Computed values

r²SCAN run on MgS2Se2Zn3 [#166], same cell size and shape as MgCd3S2Se2 finished: average nearest-neighbor distance = 2.742 angstrom, average nearest-neighbor distance at the 6-coordinate Zn site = 2.757 angstrom
PBEsol run on Fr2ZnF5 [P4/mmm], -2% uniaxial strain along [110] finished: softest optical mode frequency at q = 0 (negative if unstable) = 41.97 cm-1
HSE06 run on AlGa2P2Sb [#119], pressure: 3 GPa finished: computed minimum direct band gap = 1.369 eV
LDA run on CHfN3Ta3 [#221], same cell size and shape as HfZr3CN3 finished: D(E) averaged from about 0.2 eV below to about 0.2 eV above E_F = 0.435 states/eV per atom
optB88-vdW run on PtSb2Sr [#65] finished: D(E) averaged from about 0.2 eV below to about 0.2 eV above E_F = 0.199 states/eV per atom
PBEsol run on AlLuS6Y2 [#146], same cell size and shape as Y2ScAlS6 finished: softest optical mode frequency at q = 0 (negative if unstable) = 81.70 cm-1, mean clamped-ion dielectric constant = 7.107, isotropically averaged refractive index n(λ → ∞) = 2.666, optical anisotropy Δn (n_e − n_o) = -0.018
revPBE0 run on Ga3NP2 [I-4m2] finished: computed minimum direct band gap = 1.807 eV
r2SCAN+D3(BJ)-ATM run on F4Pd [#43], +1.6% isotropic strain within the (001) plane (remark: without LO-TO splitting) finished: highest phonon wavenumber at q = 0 (without LO–TO splitting) = 668 cm-1
r²SCAN run on AsIn6P4Sb [#156] finished: volume per atom = 28 Å3/atom
PBEsol run on Ga5Sb3N6As2 [P3m1], on the lattice of Ga5Al3N6As2 finished: softest optical mode frequency at q = 0 (negative if unstable) = -41.55 cm-1
HSE06 run on Br2F4GeRb2 [#139] finished: enthalpy of formation = -2.3 eV/atom
AM05 run on AuNNi2Zn [#123] finished: volume per atom = 11 Å3/atom
r²SCAN run on Ir2Nb3Ta3 [#25] finished: ρ_calc = 14.71 g cm⁻³, average nearest-neighbor distance = 2.642 angstrom, unit-cell edge length a = 5.120 angstrom, b-axis lattice constant = 5.170 angstrom, length of lattice vector c = 5.145 angstrom, average nearest-neighbor distance at the 14-coordinate Ta site = 2.988 angstrom
HSE06 run on CaNi2Zn2 [#139] finished: softest optical mode frequency at q = 0 (negative if unstable) = 104.2 cm-1
mBEEF run on Mg2PdSi2 [#127] finished: enthalpy of formation = -0.4 eV/atom
HSE03 run on TiAg3 [P63/mmc], -1% biaxial strain in the (0001) plane finished: total magnetic moment per atom = 0.5 Bohr magnetons per atom
PBEsol run on AgCaSr2 [#99] finished: enthalpy of formation = -0.1 eV/atom
PBEsol run on Mg2OS [#59] (remark: without LO-TO splitting) finished: highest phonon wavenumber at q = 0 (without LO–TO splitting) = 601 cm-1
MS2 run on CaCl4CsRb [#107] finished: computed minimum direct band gap = 5.765 eV
r2SCANh run on Cd2GeO4 [C2/m] finished: volume per atom = 12 Å3/atom [expt.: Cd2GeO4 (Pnma): volume = 13.54 Å³/atom (diffraction)]
DD-r2SCANH run on HfO8Si3 [#12] finished: computed minimum direct band gap = 6.509 eV
PBEsol run on wurtzite GeSi, pressure: 6 GPa finished: volume per atom = 20 Å3/atom
HSEsol+SOC run on CaO6PbSrZr [#146], -0.8% uniaxial deformation along [1-100] finished: computed energy gap = 3.9 eV
PBEsol run on Mo3Ta4W2 [#164] (remark: without LO-TO splitting) finished: highest phonon wavenumber at q = 0 (without LO–TO splitting) = 232 cm-1
PBEsol run on AlCu2S4Tl [#121] finished: bulk modulus K = 77 GPa
PBEsol run on NiCuAs2 [P-3m1] finished: volume per atom = 15 Å3/atom
HSE06 run on Ag2Cu3KP2 [#166] finished: D(E) averaged from about 0.2 eV below to about 0.2 eV above E_F = 0.024 states/eV per atom
r²SCAN run on InLaNSc2 [#123] finished: ρ_calc = 5.608 g cm⁻³, average nearest-neighbor distance = 2.530 angstrom, average distance d_avg from Sc to the 2 nearest atoms = 2.298 angstrom, average distance d_avg from La to the 2 nearest atoms = 2.508 angstrom
PET-OMat-S+D3(BJ) (machine-learned potential) run on O2Zr [#62] finished: volume per atom = 12 Å3/atom [expt.: O2Zr (P21/c): volume = 11.73 Å³/atom (298 K, diffraction)]
r²SCAN run on Ni3Ti2 [#12] finished: D(E) averaged from about 0.2 eV below to about 0.2 eV above E_F = 0.863 states/eV per atom
r²SCAN run on N7Sc4Y3 [#160] finished: enthalpy of formation = -2.0 eV/atom
SG4 run on AgGa2Zr [#123], pressure: 1.5 GPa finished: D(E) averaged from about 0.2 eV below to about 0.2 eV above E_F = 0.349 states/eV per atom, mean Fermi velocity ⟨v_F⟩ = 6.393 10⁵ m/s